Simulation summary

crystal  symmetry  case  theory  remark  result  observed
Sb2Se2Te  -  2D sheet, +1.5% biaxial strain in its plane  DFT-r2SCAN  -  valence band maximum below the vacuum level 5.7 eV  -
Al4TeSe2S  P3m1  -  PET-OMat-S+D3(BJ) (machine-learned potential)  -  elastic stiffness c44 8.23 GPa  -
ordered Hf0.5Ti0.5S2  P-3m1  -  rev-vdW-DF2  without LO-TO splitting  top zone-centre optical mode 350 cm-1  -
CuAu-ordered GaAlAs2  P-4m2  -  DFT-PBE  -  crystallographic density D_x 4.325 g/cm3; ⟨d_NN⟩ 2.484 Å; a-axis length 4.063 Å; unit-cell parameter c 5.734 Å; average nearest-neighbor distance at the 4-coordinate As site 2.486 Å  -
LuTe  P6_3/mmc  -  DFT-PBEsol  -  mean atomic volume 26 Å³ per atom  LuTe (Fm-3m): volume 26.48 Å³/atom (diffraction)
LiSc2Ga2  P4/mbm  +2.4% biaxial strain in the (100) plane  PET-OMat-S (machine-learned potential)  -  strain energy E_s 5.049 meV atom⁻¹; mean in-plane normal stress in the tension-positive convention 1.611 GPa  -
PtScMgSi  P6_3mc  -1.5% uniaxial strain along [1-100]  DFT-PBEsol  -  density of electronic states g(E) within roughly 0.2 eV on either side of the Fermi level 0.309 states/eV per atom; strain energy E_s 2.275 meV atom⁻¹; applied uniaxial stress (σ > 0 for tension) -2.778 GPa  -
BaPbZrNbO6  Pmm2  -  SevenNet-l3i5 (machine-learned potential)  without LO-TO splitting  top zone-centre optical mode 639 cm-1  -
Zn2CaP2  P-3m1  +0.75% biaxial strain in the (11-20) plane  DFT-PBEsol  -  lowest ω_opt(Γ) (< 0 if imaginary) 90.09 cm-1  -
NbHfCN  R3m  +1.5% biaxial strain in the (0001) plane  DFT-PBEsol  -  density of electronic states g(E) within roughly 0.2 eV on either side of the Fermi level 0.339 states/eV per atom; ⟨v_F⟩ 6.656 10⁵ m/s; strain energy E_s 8.320 meV atom⁻¹; mean in-plane normal stress in the tension-positive convention 7.952 GPa  -
Ba8As4OH2  I4/mmm  -0.5% uniaxial strain along [001]  DFT-PBEsol  -  a-axis length 5.016 Å; unit-cell parameter c 35.33 Å; crystallographic density D_x 5.292 g/cm3; ⟨d_NN⟩ 2.792 Å; shortest center-to-vertex distance in the Ba coordination polyhedron 2.508 Å; maximum distance from Ba to its first-shell neighbors 3.947 Å  -
GeSiN2O  Cm  +1.5% uniaxial strain along [010]  DFT-PBE  -  mean atomic volume 13 Å³ per atom  -